At the DFT-r2SCAN level, Ba3As2S8 [P-3m1] (-1.5% biaxial strain in the (0001) plane) shows a calculated lowest direct band-gap energy E_dir of 1.505 eV.
At the OFR2 level, C8H6Te2 [P2_1/c, monoclinic] (at 1 GPa) shows a calculated lowest direct band-gap energy E_dir of 1.954 eV.
At the DFT (LDA) level, C4H8N2O2Te [P-1, triclinic] shows a calculated lowest direct band-gap energy E_dir of 2.148 eV.
In the lab, Li3VO4 (Pmn21) shows an optical gap of 3.87 eV (single crystal, UV-visible transmission edge). At the DFT-HSE06 level, Li3VO4 [P2/c] shows a calculated lowest direct band-gap energy E_dir of 3.854 eV.
When unstrained InAgSe2 (chalcopyrite, I-42d) is measured, the band gap is 1.24 eV (300 K). According to PBE0, tetragonal InAgSe2 (+1% biaxial strain in the (110) plane) has a calculated lowest direct band-gap energy E_dir of 1.564 eV.
At the DFT-r2SCAN level, HgAlSbSe [R3m] (remark: doubtful: the gap is so narrow that the bands may be crossed or inverted) shows a calculated lowest direct band-gap energy E_dir of 0.132 eV.
According to DFT-HSE06, NiCaF6 [R-3, rhombohedral] has a calculated lowest direct band-gap energy E_dir of 4.402 eV, a polycrystalline shear modulus in the Voigt-Reuss-Hill approximation of 18.72 GPa, a polycrystalline Young's modulus (Hill) of 42.39 GPa, an elastic constant C11 of 38.94 GPa, an elastic constant C12 of -5.30 GPa and an elastic constant C13 of 17.10 GPa.
In experiments on NbBiBa2O6 (double perovskite, R-3), the smallest direct gap is 3.24 eV (film, UV-vis transmission and reflection). At the DFT-HSE06 level, NbBiBa2O6 [I4/m, tetragonal] (on the lattice of Ba2TlNbO6) shows a calculated lowest direct band-gap energy E_dir of 3.099 eV.